Rb4CdBr6 (R-3c): theory against experiment

Lattice constant a: calculated: r2SCAN 13.11 Å | lab: 13.033 Å (diffraction)
Lattice constant c: calculated: r2SCAN 16.36 Å | lab: 16.268 Å (diffraction)
Volume: calculated: r2SCAN+rVV10 35.46 Å³/atom; r2SCAN 36.89 Å³/atom | lab: 36.26 Å³/atom (diffraction)